In experiments on ZnSO4 (Pnma), the formation enthalpy is -983 kJ/mol, or -1.698 eV/atom (powder, standard thermochemical table).
Q: What does SevenNet-0 (machine-learned potential) give for cubic ZnSO4 (zinc sulfate) (space group F-43m, No. 216)?
A: The heat of formation is -1.40 eV/atom.

Task: estimate the GGA-PBEsol result for monoclinic hafnium tungsten tantalum silicide HfW2TaSi4 (space group Pm, No. 6).
Answer: density of states within about 0.4 eV of the Fermi energy 0.489 states/eV per atom

Task: estimate the PBE0@PBE result for trigonal cadmium zinc chloride Cd2ZnCl6 (space group P-3m1, No. 164) (uniaxial strain ∥ [11-20]: +4.5%).
Answer: computed minimum direct energy gap 5.671 eV

Q: What does GGA-PBEsol give for orthorhombic scandium tantalum magnesium arsenide ScTaMgAs (space group Pmmn, No. 59)?
A: The density of states within about 0.2 eV of the Fermi energy is 0.704 states/eV per atom.

Task: estimate the GGA-PBE result for rhombohedral gallium scandium aluminum oxide GaScAl2O6 (space group R3, No. 146) ((11-20)-plane biaxial strain: -1.6%).
Answer: me* 0.46 m_0

Task: estimate the GGA-PBEsol result for ScGaO3 (space group C2/m).
Answer: me* 1.16 m_0

Q: What does r²SCAN give for tetragonal lead magnesium hydride Pb2MgH6 (space group I4/mmm, No. 139)?
A: The heat of formation is 0.29 eV/atom.

Task: estimate the r²SCAN result for WHfO4 (space group Pmn21).
Answer: heat of formation -2.74 eV/atom